DFT results

With r2SCAN+rVV10, we obtain for triclinic Ba4Bi2Cd2O10(O2) [P1] a cell volume per atom of 15.9 Å³/atom. Calculations on orthorhombic Sc6PdTe2 [Pnma] with r2SCAN yield a cell volume per atom of 23.1 Å³/atom. With r2SCAN, we obtain for monoclinic RuO2H [P2_1] a cell volume per atom of 8.2 Å³/atom. With r2SCAN, we obtain for hexagonal HfN [P6_3/mmc] a cell volume per atom of 11.6 Å³/atom. In the lab, HfN (Fm-3m) shows a volume of 11.53 Å³/atom (diffraction). With r2SCAN, we obtain for tetragonal ReAlSi [I4mm] a cell volume per atom of 13.5 Å³/atom. With r2SCAN, we obtain for triclinic AuTa3O8 [P-1] a cell volume per atom of 14.1 Å³/atom. Calculations on MgGe4Te5 [R-3m] with r2SCAN+rVV10 yield a cell volume per atom of 26.3 Å³/atom. With HSE06, we obtain for tetragonal LiLuMo2O8 [I-4] a cell volume per atom of 11.9 Å³/atom. With r2SCAN, we obtain for YRh3Ga2 [Imma] a cell volume per atom of 16.8 Å³/atom. Calculations on trigonal Nb15Si4N21 [P3m1] with r2SCAN yield a cell volume per atom of 10.8 Å³/atom. With r2SCAN, we obtain for tetragonal MgGaAlO4 [P4_122] a cell volume per atom of 9.9 Å³/atom. With r2SCAN, we obtain for BaMg2Cd2Te5 [P-4m2] a cell volume per atom of 35.1 Å³/atom.